Nb₃In in P4/mmm / DFT (r2SCAN) / volume 18.9 Å3/atom [lab value: Nb3In (Pm-3n): volume 18.64 Å³/atom (diffraction)]
SrCu₂Sn₂ in C2/m / DFT-PBEsol / volume 21.7 Å3/atom
corundum-type In₂O₃, biaxially strained by -0.75% in the (112̄0) plane / PET-OMAD-S+D3(BJ) (machine-learned potential) / volume 12.5 Å3/atom [lab value: unstrained In2O3 (R-3c): volume 12.61 Å³/atom (diffraction)]
Cd₂HgZnS₄ in Pmm2 / PBEsol+D3(BJ)+U / volume 22.6 Å3/atom
TaAuAl in P6₃/mmc / r2SCAN-L / volume 16.7 Å3/atom
cubic antiperovskite Ba₃SnO / DFT (LDA) / volume 30.6 Å3/atom [lab value: volume 32.34 Å³/atom (diffraction)]
Cd₅OTe₄ in I4̄m2 / PET-OMAD-S (machine-learned potential) / volume 29.3 Å3/atom
Ta₂AlC MAX phase, biaxially strained by +1.2% in the (101̄0) plane / PET-OMAD-S (machine-learned potential) / volume 14.4 Å3/atom
Nb₂Co₃Al in Cmmm / DFT-PBEsol / volume 13.0 Å3/atom
Na₂PtSe₂ in Cmc2₁, +2.4% uniaxial deformation along [010] / hybrid DFT (HSE06) / volume 23.0 Å3/atom
RbPbSbCl6 in P312 / DFT (r2SCAN) / volume 35.7 Å3/atom
TaV₄ in I4/m / DFT-PBEsol / volume 14.0 Å3/atom
MgInGa₄Se₈ in F4̄3m / MS-PBEl / volume 24.0 Å3/atom
CdHg₃STe₃ in Amm2 / DFT-PBEsol / volume 31.9 Å3/atom
MgCd₃S₄ in P3m1, +3% uniaxial deformation along [0001] / DFT (r2SCAN) / volume 25.0 Å3/atom
LaYTa2O8 in P2 / hybrid DFT (HSE06) / volume 13.0 Å3/atom
ZrV₂C₂ in R3̄m / MACE-MPA-0 (machine-learned potential) / volume 11.8 Å3/atom
AgPtSb in F4̄3m / DFT (LDA) / volume 20.1 Å3/atom
SrRhGe₃ in I4mm, at 10 gigapascals / vdW-DF2 / volume 20.2 Å3/atom
V₆CN₂ in P3̄1m / hybrid DFT (HSE06) / volume 10.2 Å3/atom
Ge₂Sb₂O in Cmc2₁ / r2SCAN+D3(BJ) / volume 24.5 Å3/atom
NiSi₂P₃ in Imm2, +3% uniaxial deformation along [100] / MACE-MPA-0 (machine-learned potential) / volume 17.4 Å3/atom
LiBaBi in P4/nmm / vdW-DF3-opt1 / volume 31.5 Å3/atom
thortveitite-type Cd₂V₂O₇ / DFT (r2SCAN) / volume 14.2 Å3/atom [lab value: Cd2V2O7 (P-1): volume 12.79 Å³/atom (296 K, diffraction)]
InSb in Cmcm, biaxially strained by +2.4% in the (010) plane / r2SCAN-L / volume 30.0 Å3/atom [lab value: unstrained InSb (F-43m): volume 33.98 Å³/atom (diffraction)]
BaSrCaFeO5 in Imm2 / PET-OMat-S (machine-learned potential) / volume 14.7 Å3/atom
WRuIrRh in F222 / DFT-PBEsol / volume 14.0 Å3/atom
Ta₉Sn₂Pb in C2/m, biaxially strained by -1.2% in the (100) plane / PET-OMAD-S (machine-learned potential) / volume 18.2 Å3/atom
HfTiVN3 in P3m1, -0.8% biaxial strain in the (0001) plane / hybrid DFT (HSE06) / volume 9.8 Å3/atom
Ca₂Ir₃As in R3̄m / hybrid DFT (HSE06) / volume 17.6 Å3/atom
Mg₂NiCu₃ in R3̄m / TM / volume 13.5 Å3/atom
SnGe₁₂Si₃ in P3m1 / DFT (LDA) / volume 22.4 Å3/atom